Calculated properties

We ran r2SCAN meta-GGA on tetragonal Cu3VO4 [I-42m, tetragonal] and found that its rate of change of the top mode's frequency with pressure is 4.0 cm-1/GPa, its mode Grüneisen parameter γ(ω_max) is 0.77, its lowest Grüneisen parameter among modes from 50 cm-1 upward is -3.8 and its B0 is 134 GPa.
We ran HSE06 with spin–orbit coupling on conduction electrons in rhombohedral ScInSe2 [R3m, rhombohedral] and found that its maximum power factor divided by relaxation time at 300 K with a Seebeck coefficient magnitude of at least 100 μV/K is 14 ×10¹⁰ W/(m K² s).
When tetragonal NbAs [I4_1md, tetragonal] is calculated with r2SCAN meta-GGA, the combined compliance S11 + S12 (0 K) is 3.13 1/TPa, the s13(0 K) is -1.50 1/TPa and the s33(0 K) is 5.70 1/TPa.
We ran r2SCAN meta-GGA on RhPS [P213] and found that its effective longitudinal optical phonon frequency is 48 meV.
We ran r2SCAN meta-GGA on monoclinic SrBiCuOSe2 [P2_1/m, monoclinic] and found that its vibrational Helmholtz free energy at 50 K is 28 meV/atom, its vibrational Helmholtz free energy at 100 K is 22 meV/atom, its vibrational Helmholtz free energy at 200 K is -3 meV/atom, its vibrational Helmholtz free energy at 298 K is -38 meV/atom, its vibrational Helmholtz free energy at 600 K is -189 meV/atom and its vibrational Helmholtz free energy at 1000 K is -449 meV/atom.
When conduction electrons in hexagonal Na2O2 [P-62m, hexagonal] is calculated with r2SCAN with spin–orbit coupling, the highest power factor normalised by the relaxation time at 300 K is 4.5 ×10¹⁰ W/(m K² s), the highest power factor normalised by the relaxation time at 600 K is 13 ×10¹⁰ W/(m K² s) and the highest power factor normalised by the relaxation time at 900 K is 27 ×10¹⁰ W/(m K² s).
When tetragonal ScZrBi [P4/nmm, tetragonal] is calculated with PBEsol with spin–orbit coupling, the a-axis plasma energy is 3.9 eV and the ħω_p,c is 1.9 eV.
When rhombohedral La6WO12 [R-3, rhombohedral] is calculated with r2SCAN meta-GGA, the atomisation energy per atom including spin-orbit effects is 6.91 eV per atom.
When trigonal Pb2CdI6 [P-31m, trigonal] is calculated with r2SCAN+rVV10, the maximum phonon frequency is 134 cm-1, the zone-center wavenumber νLO of the highest longitudinal mode is 133 cm-1, the average phonon frequency is 69 cm-1, the Debye temperature from the mean phonon frequency is 133 K, the widest phononic band gap is 0 cm-1 and the zero-point energy (ZPE) is 12.9 meV/atom.
We ran r2SCAN with spin–orbit coupling on conduction electrons in orthorhombic BaZnZr2N4 [Cmcm, orthorhombic] (remark: The undoped crystal's own electrons and holes change the coefficient by 10 μV/K or more up to 10¹⁸ per cm³ at 900 K, and the second set's often at heavier doping and lower temperature too. Those values hang on the gap, and on giving electrons and holes the same relaxation time. r2SCAN usually makes a gap too narrow. HSE06 gives these bands a gap of 1.49 eV) and found that its thermoelectric power at 300 K and a carrier density of 1e+18 cm⁻³ is -427 μV K⁻¹, its thermoelectric power at 300 K and a carrier density of 1e+19 cm⁻³ is -234 μV K⁻¹, its thermoelectric power at 300 K and a carrier density of 1e+20 cm⁻³ is -82 μV K⁻¹ and its thermoelectric power at 300 K and a carrier density of 1e+21 cm⁻³ is -23 μV K⁻¹.
When ZrIrSb (F-43m) is measured, the Debye temperature is 297 K (polycrystal, 97% dense, from elastic constants, from ultrasonic sound speeds). We ran r2SCAN meta-GGA on half-Heusler ZrIrSb and found that its maximum phonon frequency is 241 cm-1, its zone-center wavenumber νLO of the highest longitudinal mode is 225 cm-1, its average phonon frequency is 159 cm-1, its Debye temperature from the mean phonon frequency is 305 K, its widest phononic band gap is 12 cm-1 and its zero-point energy (ZPE) is 29.5 meV/atom.
When orthorhombic CuNb2O6 is calculated with r2SCAN meta-GGA, the vibrational Helmholtz free energy at 50 K is 69 meV/atom, the vibrational Helmholtz free energy at 100 K is 68 meV/atom, the vibrational Helmholtz free energy at 200 K is 60 meV/atom, the vibrational Helmholtz free energy at 298 K is 45 meV/atom, the vibrational Helmholtz free energy at 600 K is -38 meV/atom and the vibrational Helmholtz free energy at 1000 K is -203 meV/atom.
When cubic Ba4CrPa3O12 [Im-3m, cubic] is calculated with r2SCAN meta-GGA (remark: has imaginary modes), the most negative vibrational frequency of the lattice is -135 cm-1.
We ran r2SCAN meta-GGA on double perovskite LiLa2NbO6 and found that its calculated band gap Eg is 3.95 eV.
We ran r2SCAN+rVV10 on monoclinic CrPSeS3 [C2/m, monoclinic] (T/K = 300) and found that its κ_lat is 8.2 W m⁻¹ K⁻¹, its κ_lat without phonon-isotope scattering is 8.3 W m⁻¹ K⁻¹, its lattice thermal conductivity at a grain size of 100 nm is 4.5 W m⁻¹ K⁻¹, its lattice thermal diffusivity αL is 4.9 mm²/s, its CV is 1.67 MJ/(m³ K) and its Cv-weighted anharmonic phonon linewidth as % of frequency is 0.67.
When BaAg2SnSe2S2 [C2] is calculated with HSE06 with spin–orbit coupling, the Seebeck coefficient α at 600 K without doping is -172 μV K⁻¹ and the Seebeck coefficient α at 900 K without doping is -89 μV K⁻¹.
We ran r2SCAN meta-GGA on monoclinic SrSi7N10 [Pc, monoclinic] and found that its rms vibrational amplitude of Sr in the a direction at 298 K is 0.136 Å, its square root of the b-axis mean-square displacement of Sr at 298 K is 0.100 Å, its Sr c-axis RMS displacement at 298 K is 0.168 Å, its rms vibrational amplitude of Si in the a direction at 298 K is 0.055 Å, its square root of the b-axis mean-square displacement of Si at 298 K is 0.055 Å and its Si c-axis RMS displacement at 298 K is 0.052 Å.
We ran HSE06 hybrid DFT on orthorhombic KGeON [Pca2_1, orthorhombic] and found that its electronic dielectric constant is 3.23, its refractive index n is 1.80, its birefringence is 0.117, its reflectance in the transparent region below the gap is 0.081 and its optical polarizability is 6.17 Å³ per formula unit.
When V2B3 [Cmcm] is calculated with r2SCAN meta-GGA, the a-axis plasma energy is 4.6 eV, the plasma energy ħω_p in the b direction is 4.0 eV and the ħω_p,c is 5.1 eV.
When Ti5Al2C3 MAX phase (T/K = 600) is calculated with r2SCAN meta-GGA (remark: metallic, and in good metals electrons carry most of the heat; by r2SCAN, their part is 46 W/(m K) at 300 K; the lattice part leaves out scattering by electrons, so may be too high), the lattice thermal conductivity along the a axis is 15 W m⁻¹ K⁻¹, the phonon thermal conductivity along b is 15 W m⁻¹ K⁻¹ and the κ_lat (c axis) is 5.9 W m⁻¹ K⁻¹.
We ran r2SCAN meta-GGA on orthorhombic Pr2SiO4Te (T/K = 300) and found that its heat-carrier mean free path (median) is 17 nm, its median group velocity vg of the heat carriers is 2.2 km/s and its τ_median of heat-conducting phonons is 8.2 ps.
We ran r2SCAN with spin–orbit coupling on p-type carriers in monoclinic PdS2 [C2/m, monoclinic] (remark: The undoped crystal's own electrons and holes change the coefficient by 10 μV/K or more up to 10¹⁹ per cm³ at 300 K, up to 10²⁰ at 600 K and up to 10²⁰ at 900 K, and the second set's often at heavier doping and lower temperature too. Those values, of which some even have their sign reversed, hang on the gap, and on giving electrons and holes the same relaxation time. r2SCAN usually makes a gap too narrow. HSE06 gives these bands a gap of 0.84 eV) and found that its thermoelectric power at 900 K and a carrier density of 1e+18 cm⁻³ is -67 μV K⁻¹, its thermoelectric power at 900 K and a carrier density of 1e+19 cm⁻³ is -55 μV K⁻¹, its thermoelectric power at 900 K and a carrier density of 1e+20 cm⁻³ is 56 μV K⁻¹ and its thermoelectric power at 900 K and a carrier density of 1e+21 cm⁻³ is 100 μV K⁻¹.
When NbBr4 [C2/m] is calculated with r2SCAN with spin–orbit coupling (remark: The undoped crystal's own electrons and holes change the coefficient by 10 μV/K or more up to 10¹⁸ per cm³ at 600 K and up to 10¹⁹ at 900 K, and the second set's often at heavier doping and lower temperature too. Those values, of which some even have their sign reversed, hang on the gap, and on giving electrons and holes the same relaxation time. r2SCAN usually makes a gap too narrow. HSE06 gives these bands a gap of 1.75 eV; The holes are so heavy that they may hop rather than move in bands, which the calculation assumes), the intrinsic σ/τ along the most conductive axis at 600 K is 0.00058 ×10¹⁸ per Ω m s, the intrinsic σ/τ along the most conductive axis at 900 K is 0.020 ×10¹⁸ per Ω m s, the undoped electrical conductivity normalised by relaxation time τ (second principal axis, 600 K) is 0.00053 ×10¹⁸ per Ω m s, the undoped electrical conductivity normalised by relaxation time τ (second principal axis, 900 K) is 0.018 ×10¹⁸ per Ω m s, the undoped electrical conductivity over relaxation time along the third principal axis at 600 K is 0.00027 ×10¹⁸ per Ω m s and the undoped electrical conductivity over relaxation time along the third principal axis at 900 K is 0.0097 ×10¹⁸ per Ω m s.
We ran r2SCAN meta-GGA on monoclinic CaTa2O3(PO4)2 [C2/c, monoclinic] (T/K = 600) and found that its frequency at 50% cumulative lattice thermal conductivity for 100 nm grains is 70 cm-1 and its frequency at 90% cumulative lattice thermal conductivity for 100 nm grains is 712 cm-1.